Simulation summary

crystal & symmetry & system & theory & remark & result & experimental value \\
\hline
PtBiTe (platinum bismuth telluride) & Pmn2$_1$ & - & PBEsol & - & average volume per atom 25.8 Å³ per atom & - \\
Hf$_2$TiN$_2$ (hafnium titanium nitride) & R-3m & [0001]–[1-100] shear strain: +1.12% & r²SCAN & - & calculated bandgap energy 0.00 eV & - \\
BrH$_4$INa$_6$ & C2/m & - & PET-OMat-S (machine-learned potential) & without LO-TO splitting & maximum zone-center phonon frequency (no LO-TO splitting) 742 cm^-1 & - \\
BaSr2Zn & I4/mmm & - & PBEsol & - & calculated bandgap energy 0.00 eV & - \\
HfGe (hafnium germanide) & Pnma & - & r²SCAN & - & mean density of states in a window of roughly ±0.2 eV centred on E$_F$ 0.201 states/eV per atom & - \\
orthorhombic Cs$_4$BiAsSb$_4$ & Fmm2, no. 42 & fixed Fr$_4$BiAsSb$_4$ cell & r²SCAN & - & average nearest-neighbour interatomic distance 3.225 Å; average first-shell bond length around the Cs site 4.122 Å & - \\
LaYV2O8 & I-4m2 & - & LDA & - & conduction-band effective mass 1.07 m_e & - \\
BiNOTh$_2$ & P3m1 & - & PBEsol & - & bulk modulus K 115 GPa & - \\
As$_4$GaSb$_3$ & P-3m1 & - & SevenNet-l3i5 (machine-learned potential) & - & formation energy per atom 0.10 eV/atom & - \\
chalcopyrite CuInTe$_2$ & - & - & HISS & - & calculated E$_g$^dir 1.482 eV & band gap 1.06 eV \\
hR24-B$_3$W & - & - & PBEsol & - & bulk modulus K 300 GPa & - \\
VGe$_2$ (vanadium germanide) & P6$_2$22 & - & r²SCAN-L & - & formation energy per atom -0.06 eV/atom & - \\
RbICl2 & P63/mmc & - & HSE06+BSE & - & binding energy of the lowest Q = 0 exciton 2.796 eV & - \\
Sr3Ca3GeO8 & C2/m & +1.5% biaxial strain in the (001) plane & r²SCAN+D3(BJ) & - & average volume per atom 15.5 Å³ per atom & - \\
Cu$_2$Ga$_2$SSe$_3$ & C2 & - & GW (G0W0@HSE06) & - & calculated bandgap energy 1.52 eV & CuGaS0.5Se1.5 (alloy, I-42d): optical gap 1.67 eV (absorption) \\
HgSc₂Se₂Te₂ & C2 & on the lattice of HgGa2Se2Te2 & HSE06 & - & softest optical mode frequency at q = 0 (negative if unstable) 25.59 cm^-1 & - \\
dhcp Pd & P63/mmc & - & PBEsol & without LO-TO splitting & maximum zone-center phonon frequency (no LO-TO splitting) 232 cm^-1 & - \\
AlAsO4 & Fd-3m & - & HSE06+BSE & - & refractive index at λ = 589 nm from the Bethe–Salpeter equation 1.868 & AlAsO4 (trigonal, P3121): refractive index 1.596 (at 589.6 nm) \\
beta-AsBiO$_4$ & - & - & PBEsol & - & a-axis lattice constant 5.107 Å; length of lattice vector c 11.65 Å; mass per unit volume 7.608 g cm⁻³; average nearest-neighbour interatomic distance 1.839 Å & a = 5.08, c = 11.7 Å (tetragonal), density 7.64 g/cm³ (tetrarooseveltite, scheelite type, from X-ray cell) \\
FeAs$_2$ (iron arsenide) & Pnnm & under 8 GPa & PBEsol & - & Debye temperature Θ$_D$ from the average sound velocity 560.7 K & FeAs2 (Pnnm) at ambient pressure: Debye temperature 510 K (single crystal, calorimetric, specific heat) \\
AsB$_2$P & P-4m2 & under biaxial strain of +0.75% in the (100) plane & PBEsol & - & softest optical mode frequency at q = 0 (negative if unstable) 245.9 cm^-1 & - \\
Ti4S3O3 & C2 & - & SevenNet-l3i5 (machine-learned potential) & doubtful: the cell and its end members may not have kept one structure & mixing enthalpy with respect to Immm Ti$_2$O$_3$ and Immm Ti$_2$S$_3$ 75.52 meV/atom & - \\
Ca4OS3 & Pmn21 & +3.6% shear strain between [100] and [010] & PBEsol & - & softest optical mode frequency at q = 0 (negative if unstable) 41.64 cm^-1 & - \\
B$_2$BaMgS$_6$Sr & Cm & - & r²SCAN & doubtful & m$_h$* (harmonic average over directions) 0.712 m_e & - \\
CaPd$_5$Si (calcium palladium silicide) & P4/mmm & - & r²SCAN & - & mean density of states in a window of roughly ±0.2 eV centred on E$_F$ 0.248 states/eV per atom & - \\
TiRh$_2$In intermetallic & P4/mmm & - & r²SCAN & doubtful & ρ$_0$ × λ (∥ c) 53.58 10⁻¹⁶ Ω m² & - \\
CsMg$_2$Cd$_2$As$_3$ (cesium magnesium cadmium arsenide) & Pmmm & - & HSEsol & - & calculated E$_g$^dir 1.234 eV & - \\
NaCa$_3$Zn$_2$ intermetallic & P4mm & - & LDA (VWN) & - & mean density of states in a window of roughly ±0.2 eV centred on E$_F$ 0.749 states/eV per atom & - \\
C$_3$Lu$_2$N$_6$ & R32 & under biaxial strain of +1.5% in the (10-10) plane & PBEsol & - & E(ε) − E(0) 3.615 meV/atom; direction-averaged in-plane stress σ$_{ip}$ (positive for tension) 2.617 GPa & - \\
ZrNi5 & Cmmm & +1.6% uniaxial strain along [010] & WC & - & mean density of states in a window of roughly ±0.2 eV centred on E$_F$ 1.043 states/eV per atom & - \\
D022 Al$_3$Ta & - & (100) in-plane biaxial strain of -1.5%, no out-of-plane cell relaxation & PET-OMat-S (machine-learned potential) & - & E(ε) − E(0) 7.062 meV/atom; direction-averaged in-plane stress σ$_{ip}$ (positive for tension) -4.875 GPa & - \\
Ti$_2$Si (titanium silicide) & P6$_3$/mmc & - & WC & doubtful: it includes the strain energy of another functional's geometry & total-energy difference E − E_P-62m 48.00 meV/atom & - \\